Compound  Space group  System  Method  Remark  Result  measured
Ag₂BiSe₄Y  Cmm2, orthorhombic  -  r2SCAN+rVV10  -  volume 25.0 Å^3/atom  -
CdGaBO4  I-4  -  DFT (r2SCAN)  -  magnetic moment 0.00 μ_B/atom  -
I₂Se₆  C2, monoclinic  -  r2SCAN+rVV10  -  theoretical bandgap energy 1.08 eV  -
cubic caesium cadmium chloride  -  -  hybrid DFT (HSE06)  -  theoretical bandgap energy 3.14 eV  CsCdCl3 (P63/mmc): optical gap 4.75 eV (optical absorption)
CaGe2O5  P-1  gap: G0W0, wavelength: 589, thickness: 500  an independent-particle absorption spectrum (r2SCAN, shifted to G0W0's gap)  -  theoretical optical absorption edge minus bandgap 0.44 eV; index of refraction at 589 nm 1.80; birefringence at 589 nm 0.042  -
In₃Mg₂Ni₄  R3̄m, rhombohedral  -  DFT (r2SCAN)  -  volume 15.8 Å^3/atom  -
BaCo₂O₄  C2, monoclinic  -  r2SCAN+U  -  maximum local moment m_max 2.73 Bohr magnetons; magnetisation μ_0M 0.00 T; energy of the lowest non-ferromagnetic order relative to the ferromagnetic state -273 meV per magnetic atom  -
K4ZnTlP3  P-6  -  DFT (r2SCAN)  -  magnetic moment 0.00 μ_B/atom  -
βII-lithium iron silicate  -  -  DFT (PBE)  -  maximum local moment m_max 3.17 Bohr magnetons; magnetisation μ_0M 0.00 T; energy of the lowest non-ferromagnetic order relative to the ferromagnetic state -9 meV per magnetic atom  -
SrFeO2F  Ima2  -  r2SCAN+U  -  formation energy per atom -2.73 eV per atom  -
RbCuFeF6  P1  -  r2SCAN+U  -  formation energy per atom -2.50 eV per atom  -
ordered NaBr₀.₅Cl₁.₅  C2/m, monoclinic  -  DFT (r2SCAN)  -  shear modulus 6.5 GPa; E 17 GPa  -
NaCrO3  C2/c  -  DFT (PBE)  -  formation energy per atom -1.89 eV per atom  -
BFeO₁₂Te₄Zn  I2₁2₁2₁, orthorhombic  -  r2SCAN+U  -  shear modulus 21.4 GPa; E 52.1 GPa  -
spinel manganese dioxide  -  metal: Li, role: cathode, start: crystal  r2SCAN+U  the crystal is unstable  mean discharge potential against lithium with a lower cut-off of 1.5 V 3.36 V  -
HfNiP  P63/mmc  -  DFT (r2SCAN)  -  formation energy per atom -1.15 eV per atom  -